Calculated properties

r2SCAN run on zinc germanium nitride (ZnGeN2) (P-4m2, No. 115) finished: calculated Eg (direct) = 1.53 eV [experimental value: ZnGeN2 (beta-NaFeO2-type orthorhombic, Pna21): band gap = 3.4 eV (powder, UV-vis diffuse reflectance)]
r2SCAN run on Ir2 Mn1 (P-3m1, No. 164) finished: largest atom-resolved magnetic moment = 3.43 μ_B, μ0M = 0.00 T, magnitude of the spin polarization at the Fermi level = 0.00 %, energy of the lowest non-ferromagnetic order relative to the ferromagnetic state = -235 meV per magnetic atom
r2SCAN run on Ba2 Fe3 Ge4 Pd1 (P42/mcm, No. 132) finished: theoretical density = 6.43 g/cm3, signed distance to the hull of all other phases (positive above) = 127 meV atom⁻¹, cohesive energy (E_coh) = 4.11 eV/atom, density of states at the Fermi level = 0.19 per eV per atom
r2SCAN0 run on rock-salt lithium chloride finished: width of the electrochemical stability window vs. Li = 4.22 V
r2SCAN run on Co1 Nd1 Sb2 (P4/nmm, No. 129) (remark: 4f moments left out) finished: largest atom-resolved magnetic moment = 1.39 μ_B, μ0M = 0.00 T, magnitude of the spin polarization at the Fermi level = 0.00 %, energy of the lowest non-ferromagnetic order relative to the ferromagnetic state = -15 meV per magnetic atom
r2SCAN+rVV10 run on vanadium monosulfide (VS) (P63/mmc, No. 194) finished: V/N = 15.5 Å3/atom [experimental value: volume = 14.21 Å³/atom (diffraction)]
r2SCANh run on BaCu3O4 (P2/m) finished: V/N = 12.7 Å3/atom [experimental value: BaCu3O4 (Cmmm): volume = 14.80 Å³/atom (diffraction)]
r2SCANh run on stannite Cu2HgSiTe4 (I-42m) finished: calculated Eg (direct) = 0.86 eV, theoretical density = 6.44 g/cm3, signed distance to the hull of all other phases (positive above) = -14 meV atom⁻¹ [experimental value: density = 6.551 g/cm³ (stannite, 300 K, X-ray)]
r2SCAN+rVV10 run on HgNiSe2 (C2/m) finished: V/N = 21.5 Å3/atom
diffusion Monte Carlo on cohesion (with LDA's fixed nodes, against r2SCAN) run on Sr2Sc2B4O11 (P-1) finished: DMC correction to E_coh = -0.01 eV/atom
r2SCAN run on Hg1 Se2 Zn1 (I-42d, No. 122) finished: theoretical density = 6.81 g/cm3, signed distance to the hull of all other phases (positive above) = 9 meV atom⁻¹, cohesive energy (E_coh) = 2.29 eV/atom
r2SCAN+U run on Cu1 Fe1 In1 O4 (P2/m, No. 10) finished: theoretical density = 6.05 g/cm3, signed distance to the hull of all other phases (positive above) = 33 meV atom⁻¹